Simulation summary

crystal, symmetry, case, expt., theory, remark, result
ordered Hg0.5Cd0.5S0.5Te0.25Se0.25, P1, -, -, Stillinger-Weber (force field), -, bulk modulus K 55 GPa
ruthenium tetroxide, C2/c, biaxially strained by -3% in the (100) plane, -, vdW-DF, doubtful, hole effective mass (harmonic mean over directions) 2.279 mₑ
Ti3Pd2PtGe2Si, Amm2, -, -, OFR2, -, N(E) within ~0.2 eV of EF 0.524 states/eV per atom
Co3AgAl4, P3m1, -, -, r²SCAN+rVV10, -, single-crystal elastic constant C13 74.65 GPa; single-crystal elastic constant C33 229.4 GPa; single-crystal elastic constant C44 44.58 GPa; maximum atom-resolved spin moment 1.839 Bohr magnetons; VRH Poisson's ratio 0.345; isotropic aggregate VP 5.597 km/s
Ni2Ge, P4/nmm, -1% biaxial strain in the (001) plane, -, MS0, "doubtful: the average over energy may be far from the value at the Fermi level itself, and can even change the other way", N(E) within ~0.2 eV of EF 0.291 states/eV per atom
ZnBi2, P-3m1, +3.6% shear strain between [1-100] and [0001], -, TPSS, -, mean carrier speed at the Fermi energy 7.160 10⁵ m/s
Sb4Al3PAs6, R3m, -, -, r2SCAN meta-GGA, -, mass density 4.122 g/cm^3; mean nearest-neighbour distance 2.533 Å; a 3.947 Å; length of lattice vector c 93.95 Å; mean Sb-site bond distance (CN = 4) 3.012 Å
spinel titanium disulfide, -, -, TiS2 (C2/m): volume 39.12 Å³/atom (diffraction), PBEsol+U, -, cell volume per atom 19.2 Å^3/atom
C4H4N6O5, P21/c, -, "volume 9.84 Å³/atom (294 K, diffraction)", HSE06+D3, -, cell volume per atom 9.7 Å^3/atom
LaCdGa2Al4, P4/mmm, -, -, HSE12s, -, theoretical electronic band gap 0.00 eV
Al3Sc2In2N7, I4/mmm, -, -, r2SCAN meta-GGA, -, a 3.135 Å; length of lattice vector c 30.32 Å; mass density 5.559 g/cm^3; mean nearest-neighbour distance 2.057 Å; shortest N nearest-neighbour distance 1.907 Å; maximum first-shell N–neighbour separation r_max 2.420 Å
C22H12N2O2S, P-1, under an applied pressure of 3 GPa, -, DSH, -, theoretical min. direct gap 1.949 eV
Al3B4N7, R3m, uniaxially strained by -0.5% along [11-20], -, r2SCAN meta-GGA, -, hole effective mass (harmonic mean over directions) 0.881 mₑ; strain energy 0.294 meV atom⁻¹; uniaxial tensile stress (negative in compression) -2.050 GPa
Hf3PtS7Se, P3m1, -, -, rev-vdW-DF2, -, cell volume per atom 21.4 Å^3/atom
ordered Cd0.75Zn0.25S0.75Te0.25, P3m1, uniaxially strained by -2% along [11-20], -, N12, -, strain energy 1.640 meV atom⁻¹; uniaxial tensile stress (negative in compression) -0.965 GPa
Ag2CrO3, Pnna, -, -, PBE+U, -, maximum atom-resolved spin moment 2.910 Bohr magnetons
A-type promethium oxide, -, -, -, DFT (PBEsol), -, cell volume per atom 14.7 Å^3/atom
α-nitrogen, Pa-3, initial space group Pa-3, -, rev-vdW-DF2, -, E − E(R-3c) -1.17 meV atom⁻¹
NbCu8, I4/mmm, -, -, DFT (PBEsol), -, N(E) within ~0.2 eV of EF 0.677 states/eV per atom
CdOsF6, R-3, -, -, v2-sregTM, -, spin polarisation in the vicinity of the Fermi level -100 %; maximum atom-resolved spin moment 1.607 Bohr magnetons
LaRuAl, C2/m, -, -, r2SCAN meta-GGA, -, mass density 6.664 g/cm^3; a 11.27 Å; b-axis lattice constant 4.732 Å; length of lattice vector c 5.161 Å; lattice angle β of the conventional cell 104.7 deg; mean Ru-site bond distance (CN = 7) 2.730 Å
Sn3Si4Ge7, R3m, "ordered, space group R3m, 29% unlike pairs", -, BLYP, -, N(E) within ~0.4 eV of EF 0.063 states/eV per atom
Pt3Au2Ga2, R-3m, -, -, HISS, -, min. optical phonon freq. at Γ (imag. as negative) 65.53 cm-1
Li4Sn2S5O, Cm, -, -, SevenNet-0 (machine-learned potential), -, shear modulus (VRH average) 12.82 GPa; E_VRH 33.78 GPa; VRH Poisson's ratio 0.317; isotropic aggregate VP 3.968 km/s; S-wave velocity of the polycrystalline material 2.052 km/s; Debye temperature from elastic constants 251.7 K
La2FeRhGe4, Amm2, "+1.5% biaxial strain in the (010) plane, other dimensions held", -, DFT (PBEsol), "doubtful: the average over energy may be far from the value at the Fermi level itself, and can even change the other way", N(E) within ~0.2 eV of EF 0.501 states/eV per atom
AgGa2PSe2, I-4m2, +0.5% biaxial strain in the (001) plane, -, HSE06 hybrid DFT, -, cell volume per atom 23.5 Å^3/atom
FrCu3S2, P-3m1, -, -, HSE06 hybrid DFT, -, cell volume per atom 29.9 Å^3/atom
Al6N5As, R3, biaxially strained by +1% in the (0001) plane, -, HSE06 hybrid DFT, -, electron effective mass m* 0.26 mₑ
CdS, P63mc, -, "CdS (sphalerite, F-43m): band gap 2.42 eV (298 K)", LDA+SOC, -, theoretical min. direct gap 0.851 eV
TiMnCo6, P4/mmm, -, -, DFT (PBEsol), -, N(E) within ~0.2 eV of EF 1.216 states/eV per atom; maximum atom-resolved spin moment 1.630 Bohr magnetons
TiNbZn4, F-43m, -, -, WC, -, N(E) within ~0.2 eV of EF 1.123 states/eV per atom
RbBe4As3, P4/mmm, -, -, DFT (PBEsol), -, cell volume per atom 17.7 Å^3/atom